| Crystal | Space group | Case | Method | Remark | Result | lab value |
|---|---|---|---|---|---|---|
| CsGdZnTe₃ | #63 | - | r2SCAN0 | - | calculated widest band gap in the vicinity of the Fermi level 2.836 eV; calculated energy gap between occupied and unoccupied states 2.836 eV; max. atomic spin moment m_s 6.847 μ_B | band gap 2.13 eV (single crystal, single-crystal optical absorption) |
| CsNaHgF₆ | #149 | (112̄0) surface, 8.9 Å thick film | HSE | doubtful: this k-mesh is coarse for a metal | electron affinity χ 7.80 eV | - |
| germanium ditelluride | #15 | - | GGA-PBEsol | - | DOS near E_F (about ±0.2 eV) 0.216 states/eV per atom | - |
| Pt₂AuCu | #194 | - | SG4 | - | DOS near E_F (about ±0.4 eV) 0.638 states/eV per atom | - |
| TiCu₃ | #59 | (100) surface, 8.5 Å thick film | WC | doubtful: it includes the strain energy of another functional's geometry | E_surf 2.24 J/m2 | - |
| GaAl3N4 | P21 | Ge substituting for Ga, 1 in 4 | HSE | - | calculated widest band gap in the vicinity of the Fermi level 4.295 eV; calculated energy gap between occupied and unoccupied states 0.000 eV | Al0.75Ga0.25N (alloy, wurtzite, P63mc): band gap 5.25 eV (film, 300 K, deep-UV photoluminescence) |
| ordered Mg₀.₄Cd₀.₄Hg₀.₂S | #8 | - | GGA-PBEsol | - | isotropic aggregate V_S 1.979 km/s; θ_D from elastic constants 230.5 K | - |
| Pt₂NiCu₃ | #12 | Pd_Pt, substituted fraction x = 1/12 | r²SCAN | - | a 8.611 Å; unit-cell edge length b 2.674 Å; unit-cell parameter c 7.247 Å; mean dopant–neighbour distance over the 12 closest atoms 2.640 Å; volumetric strain based on volume per atom -0.121 % | - |
| Sc₆BiSb₂Se₃ | #12 | - | r²SCAN | - | average nearest-neighbor distance around Bi (CN = 6) 2.947 Å; average nearest-neighbor distance around Sb (CN = 6) 2.898 Å | - |
| FeIr₂Ni₈ | #12 | (110) surface, 10.3 Å thick film | vdW-DF | doubtful: it includes the strain energy of another functional's geometry | E_surf 2.44 J/m2 | - |
| V₄C₂Si | #63 | Sb_Si, substituted fraction x = 1/6 | r²SCAN | - | a 3.044 Å; unit-cell edge length b 9.833 Å; unit-cell parameter c 10.37 Å; mean dopant–neighbour distance over the 6 closest atoms 2.589 Å; volumetric strain based on volume per atom 2.075 % | - |
| Hf₃TaS₂Te₅Se | #6 | - | r2SCAN+D3(BJ) | - | volume 27.3 A^3/atom | - |
| hexagonal gallium sesquisulfide | - | As_S (site 1 of 3), substituted fraction x = 1/18 | r²SCAN | - | substitutional energy 1.95 eV | - |
| CaPdBi | - | (100) film, film thickness ~11 Å, plane indexed on the ordered lattice, In replacing the outermost Bi atoms | LDA | - | DOS near E_F (about ±0.2 eV) 0.438 states/eV per atom | - |
| Ti₅GeSi₂ | #40 | - | HSE | - | DOS near E_F (about ±0.4 eV) 0.409 states/eV per atom | - |
| Ga₂GeTe | #122 | - | PET-OMat-S+D3(BJ) (machine-learned potential) | - | volume 26.7 A^3/atom | - |
| SrPtAgGa2 | Cmme | - | r²SCAN | - | a 6.299 Å; unit-cell edge length b 6.317 Å; unit-cell parameter c 10.44 Å | - |
| BaMgIn₃ | - | (100) film, approximately 7 Å thick | r²SCAN | - | DOS near E_F (about ±0.2 eV) 0.762 states/eV per atom | - |
| HfZr4Se7Te3 | P3m1 | neutral Se vacancy (site 2 of 7), 45-atom cell, from the pure elements | MS1 | doubtful: it includes the strain energy of another functional's geometry | E_form 3.40 eV | - |
| MoNiB₂ | #62 | (001) surface, 4.5 Å thick film | LDA | - | DOS near E_F (about ±0.2 eV) 0.576 states/eV per atom | - |
| Mn₂AuC | #166 | (112̄0) surface, 5.8 Å thick film | GGA-PBEsol | - | electron work function 4.40 eV | - |
| gallium(III) arsenide | #136 | (100) surface, 6.9 Å thick film | PBEsol+D3(BJ) | - | ionization energy 5.13 eV | GaAs (F-43m): ionisation energy 5.4 eV (single crystal, (100) face, 298 K, photoemission yield spectroscopy) |
| TiMoCN | #164 | Sn_Ti (next to 6 N), substituted fraction x = 1/8 | mBEEF | doubtful: it includes the strain energy of another functional's geometry | substitutional energy 6.06 eV | - |
| Ti₃Al₇ | #12 | - | MACE-MPA-0 (machine-learned potential) | - | ΔH_f -0.41 eV/atom | - |